Computed values

## SnO<sub>2</sub> [P3<sub>2</sub>21, trigonal], (0001)-oriented surface, 10.4 Å thick film
LDA results
computed band gap: 1.83 eV
measured: bulk SnO2 (phase not stated): band gap 3.6 eV (bulk, approximate)

## Ni<sub>2</sub>TlS<sub>2</sub> [I4/mmm, tetragonal]
LDA results
density of states within about 0.2 eV of the Fermi level: 0.865 states/eV per atom

## chalcopyrite CuGaTe<sub>2</sub> [I-42d, tetragonal], (110)-oriented surface, 8.6 Å thick film
GGA-PBEsol results
electron affinity: 3.93 eV

## NbAsP [C2/m, monoclinic], (100)-oriented surface, 11.9 Å thick film
GGA-PBEsol results
work function: 3.78 eV

## Ca2P [R-3m]
GGA-PBEsol results
density of states within about 0.2 eV of the Fermi level: 0.624 states/eV per atom
mean Fermi velocity: 2.916 10⁵ m/s

## double perovskite Ba<sub>2</sub>LiOsO<sub>6</sub>, (110)-oriented surface, 8.6 Å thick film
GGA-PBEsol results
surface energy: 0.68 J/m2

## HfZrSe<sub>2</sub>Te<sub>2</sub> [P3m1, trigonal]
PBE+D3(BJ) results
density of states within about 0.4 eV of the Fermi level: 0.251 states/eV per atom

## Sn3SiS8 [C2]
r²SCAN results
mean electron mass: 0.48 m_e

## defect chalcopyrite HgGa<sub>2</sub>Se<sub>4</sub>, Se<sub>Hg</sub>[0], supercell size: 35 atoms
GGA-PBEsol results
computed widest gap near the Fermi level: 0.829 eV
computed gap between filled and empty levels: 0.829 eV
measured: undoped HgGa2Se4 (I-4): band gap 1.95 eV

## TiSnSe<sub>4</sub> [Imma, orthorhombic]
GGA-PBE results
remark: doubtful: it includes the strain energy of another functional's geometry
energy of formation: -0.67 eV/atom

## LaY3Se4 [Pm-3m]
PET-OMAD-S (machine-learned potential) results
energy of formation: -1.84 eV/atom

## Ca<sub>3</sub>P<sub>2</sub>O<sub>8</sub> [R-3m, rhombohedral]
r²SCAN results
mean electron mass: 1.47 m_e

## iridarsenite (IrAs<sub>2</sub>)
GGA-PBE results
remark: doubtful: it includes the strain energy of another functional's geometry
energy of formation: -0.45 eV/atom

## ZrTiO4 [C2/m]
MACE-MPA-0 (machine-learned potential) results
energy of formation: -3.35 eV/atom
measured: ZrTiO4 (orthorhombic alpha-PbO2 type, disordered, Pbcn): formation enthalpy -2015 kJ/mol (powder, 298 K, oxide-melt solution calorimetry with tabulated oxide enthalpies)

## AgCoO<sub>2</sub> [R-3m, rhombohedral], (11-20)-oriented surface, 4.3 Å thick film
GGA-PBEsol results
surface energy: 1.58 J/m2

## NiGa<sub>2</sub>S<sub>4</sub> [P-3m1, trigonal]
r²SCAN results
remark: not the ground state
largest spin moment on one atom: 1.385 μB

## MgCd2SeTe2 [P3m1], (11-20) surface, 8.9 Å film
HSE06@PBE results
ionization energy: 5.97 eV

## Fe3C [R-3c]
GGA-PBEsol results
density: 7.796 g/cm³
mean distance to the nearest neighbour: 1.879 Å
lattice constant a: 4.551 Å
lattice constant c: 12.79 Å
mean distance from Fe to its 2 nearest neighbours: 1.879 Å
measured: Fe3C (cementite, Pnma): density 7.662 g/cm³

## Cd2InSbS4Br2 [Cm]
GGA-PBE results
hole mass (harmonic mean over directions): 0.776 m_e

## TaNbC<sub>2</sub> [R-3m, rhombohedral], P<sub>C</sub>, 1 in every 14 substituted
GGA-PBEsol results
density of states within about 0.4 eV of the Fermi level: 0.342 states/eV per atom

## CdGeCl<sub>6</sub>, nanosheet
GGA-PBE results
computed band gap: 2.73 eV

## VCoNiSi<sub>6</sub> [I4mm, tetragonal], (100)-oriented surface, 7.2 Å thick film
r²SCAN results
density of states within about 0.2 eV of the Fermi level: 0.430 states/eV per atom

## CoCuGeSi [Pmc2<sub>1</sub>, orthorhombic]
GGA-PBEsol results
remark: without LO-TO splitting
top optical phonon: 384 cm-1

## InGaSb<sub>2</sub> [P3m1, trigonal]
GGA-PBEsol results
remark: without LO-TO splitting
top optical phonon: 207 cm-1